{"compound": "MnAl", "space_group": "Pm-3m", "method": "DFT-PBEsol", "remark": "not the ground state", "calculated energy gap [eV]": 0.00}
{"compound": "SnGeSi4N8", "space_group": "Pm", "method": "GFN1-xTB (tight binding)", "lowest q = 0 optical phonon frequency ν_opt (minus sign if imaginary) [cm^-1]": 92.82}
{"compound": "nitratine (sodium nitrate)", "system": "ε_biax = -0.75% in the (0001) plane", "method": "DFT-PBE", "V/N [Å3/atom]": 13.1, "expt.": "unstrained NaNO3 (R-3c): volume 12.50 Å³/atom (diffraction)"}
{"compound": "TiSiO4 (titanium orthosilicate)", "space_group": "I4_1md", "method": "DFT-PBE", "calculated lowest direct bandgap [eV]": 1.562}
{"compound": "Co3Ta", "space_group": "Pm-3m", "system": "constrained to the TaRu3 lattice", "method": "MS2", "magnetization M [μB per atom]": 0.48}
{"compound": "BaSrTi2O6 (BST50)", "space_group": "P4/mmm", "method": "DFT-PBEsol", "remark": "without LO-TO splitting", "ω_max(Γ) [cm^-1]": 717}
{"compound": "CdHgZn2Te4", "space_group": "R3m", "system": "+0.75% biaxial strain in the (0001) plane", "method": "DFT-PBEsol", "strain energy Es [meV/atom]": 0.786, "mean in-plane stress (negative in compression) [GPa]": 0.603}
{"compound": "ZnMgO2", "space_group": "R-3m", "method": "HSEsol", "calculated energy gap [eV]": 4.01, "expt.": "Mg0.5Zn0.5O (alloy): band gap 4.5 eV (film, metastable solid solution)"}
{"compound": "Hf2SnSrO6", "space_group": "P4/mmm", "system": "at 2 GPa", "method": "DFT-PBEsol", "V/N [Å3/atom]": 13.8}
{"compound": "Al2PbS4", "space_group": "Cccm", "system": "ε_biax = -2% in the (001) plane", "method": "DFT-PBEsol", "cell length a [angstrom]": 5.798, "b lattice parameter [angstrom]": 10.08, "unit-cell parameter c [angstrom]": 10.51, "mass per unit volume [g/cm^3]": 4.210, "mean nearest-neighbor separation [angstrom]": 2.354, "min. Al–1NN distance [angstrom]": 2.229, "expt.": "unstrained Al2PbS4 (tetragonal): density 4.17 g/cm³ (directly measured, not X-ray)"}
{"compound": "FeSb3", "space_group": "Im-3", "system": "on the lattice of RhSb3", "method": "DFT-PBEsol", "magnetization M [μB per atom]": 0.25}
{"compound": "HgCdSeTe", "space_group": "Pmm2", "system": "ε_biax = -2% in the (001) plane", "method": "r2SCAN+rVV10", "remark": "doubtful: the gap is so narrow that the bands may be crossed or inverted", "calculated lowest direct bandgap [eV]": 0.025}